First-principles data

DFT-r2SCAN predicts that Co2NiSe5Zn2 in #115 has a largest atomic magnetic moment of 2.27 μB, a volume magnetization μ0M of 0.00 T and an absolute value of the spin polarization at EF of 0.0 %.

DFT-r2SCAN gives B2O6ThZn in #118 a lattice mismatch strain on Ge(001) (best symmetry-preserving match) of 1.4 %.

DFT-PBEsol predicts that TaW in Pm-3m has a compression modulus of 263 GPa.

r2SCAN+U gives FeZrF6 in Immm a largest atomic magnetic moment of 3.51 μB, a volume magnetization μ0M of 0.00 T and an energy by which FM order is favored over the best competing order of -1 meV per magnetic atom.

r2SCAN+U+rVV10 predicts that CdCl2-type manganous chloride has a volume per atom of 23 Å³ per atom.

DFT-r2SCAN gives Y4Zn2As2O5 in R-3m a magnetic moment of 0.0 μB/atom.

DFT-r2SCAN gives YFe2B2 in I4/mmm a volume per atom of 12 Å³ per atom.

DFT-r2SCAN gives LaMn2Si2 in I4/mmm a mass density of 5.48 g/cm^3, a formation energy ΔEcp relative to the most competing phases of -80 meV atom⁻¹, a cohesive energy of 4.58 eV atom⁻¹ and a D(EF) of 0.58 per eV per atom.

DFT-r2SCAN gives CsCl-type HfOs (partner: sapphire(0001)) a work of adhesion on sapphire(0001) (r2SCAN) of 3.12 J/m2.

DFT-r2SCAN gives tetragonal CuO2Sr a magnetic moment of 0.0 μB/atom.

DFT-r2SCAN predicts that AsCsFe2Se in #107 has a largest atomic magnetic moment of 3.02 μB, a volume magnetization μ0M of 0.00 T and an energy by which FM order is favored over the best competing order of -283 meV per magnetic atom.

DFT-r2SCAN gives La2CuNiO5 in P4/mmm a volume per atom of 13 Å³ per atom.

DFT-r2SCAN gives BaFeNO in #4 an E_f of -1.4 eV atom⁻¹.

DFT-r2SCAN predicts that BaFFeO2 in #123 has an E_f of -2.6 eV atom⁻¹.

DFT-r2SCAN gives monoclinic dilithium carbonate an oxidative decomposition voltage relative to lithium metal of 4.02 V, a reductive stability limit versus lithium metal of 1.42 V, a theoretical Li capacity of the first oxidation plateau of 725 mAh/g and a first-step Li uptake capacity of 1451 mAh/g.

DFT-r2SCAN gives strontium iron arsenide in #13 an E_f of -0.6 eV atom⁻¹.

DFT-r2SCAN predicts that Sr2Co2O5 in Ima2 has an E_f of -2.1 eV atom⁻¹.

DFT-r2SCAN predicts that B2 HfRu has a compression modulus of 209 GPa.

DFT-r2SCAN gives CsSrP in P4/nmm a mass density of 3.57 g/cm^3, a formation energy ΔEcp relative to the most competing phases of -63 meV atom⁻¹ and a cohesive energy of 2.87 eV atom⁻¹.

DFT-r2SCAN predicts that Ag6Mo2O7ClF3 in P3m1 has a magnetic moment of 0.0 μB/atom.

r2SCAN+U predicts that layered lithium chromite has a volume per atom of 9 Å³ per atom. Experiment gives it a volume of 8.76 Å³/atom (diffraction).

DFT-r2SCAN gives Mn5Ir2PtTe2 in P4/nmm a formation energy ΔEcp relative to the most competing phases of 52 meV atom⁻¹.

DFT-r2SCAN gives KMn4Ru2Te2 in #139 an E_f of -0.4 eV atom⁻¹.

r2SCAN+U predicts that caesium manganese chloride in #166 has an E_f of -2.0 eV atom⁻¹. Experimentally, it has a formation enthalpy of -228.8 kcal/mol, or -1.984 eV/atom (CsMnCl3-I, rhombohedral, 298 K, solution calorimetry).